Calculated properties

* InCoSb in F-43m: PBEsol volume 19 Å³/atom
* C4H4GaI3N2 in P-1, -1.6% biaxial strain in the (001) plane: rVV10 volume 19 Å³/atom; vs expt.: unstrained C4H4GaI3N2 (P-1): volume 19.56 Å³/atom (123 K, diffraction)
* Hf2PdN in Cmcm, +1% uniaxial strain parallel to [100]: HSE06 volume 15 Å³/atom
* Ti4AlCN2 in P-6m2: r²SCAN volume 12 Å³/atom
* Ba3Ta2O3S4 in P6_3: LDA volume 22 Å³/atom
* C7H5IO2 in P2_1, pressure: 1.5 GPa: HSE06+D3(BJ) volume 11 Å³/atom; vs expt.: C7H5IO2 (P21) at ambient pressure: volume 11.98 Å³/atom (153 K, diffraction)
* Hf3Pt2CoAl3 in P-62m: r²SCAN volume 17 Å³/atom
* Y2Pt3Pd3 in Pmmm, (001)-plane biaxial strain: +1%: SevenNet-0 (machine-learned potential) volume 18 Å³/atom
* LuAgPb in P6_3mc: PBEsol volume 23 Å³/atom
* antiperovskite Ti3InN, (111)-plane biaxial strain: -1.2%: PBEsol volume 14 Å³/atom
* MnPd8 in I4/mmm, no spin: r²SCAN volume 14 Å³/atom
* ScCoC2 in P4/nmm: r²SCAN volume 10 Å³/atom
* Y2Mo2C3 in C2/m: r²SCAN volume 15 Å³/atom
* Y2NiGa in P4/mmm: SG4 volume 20 Å³/atom
* barium nickel trioxide in Pm-3m: AM05+U (remark: doubtful) volume 12 Å³/atom; vs expt.: BaNiO3 (P63mc): volume 13.20 Å³/atom (diffraction)
* MgScAl6 in P4/mmm: r²SCAN volume 17 Å³/atom
* rock-salt yttrium monoselenide, -1.6% uniaxial strain parallel to [001]: r²SCAN volume 24 Å³/atom; vs expt.: unstrained YSe (Fm-3m): volume 23.76 Å³/atom (diffraction)
* Mo2Ru3Ni3 in P-6m2: PET-OMat-S (machine-learned potential) volume 13 Å³/atom
* Nb6FeBi2 in P-62m: r2SCAN+rVV10 volume 19 Å³/atom
* Nb2MoAl12 in Cm: PBEsol volume 16 Å³/atom
* VSi in P2_13: r²SCAN volume 13 Å³/atom
* PdAuSb2 in P-3m1, at 2 GPa: WC volume 22 Å³/atom
* Pt3TeSSe4 in P3m1: rev-vdW-DF2 volume 21 Å³/atom
* ordered Hg0.5Mg0.25Zn0.25Se in Aem2: HSE06 volume 27 Å³/atom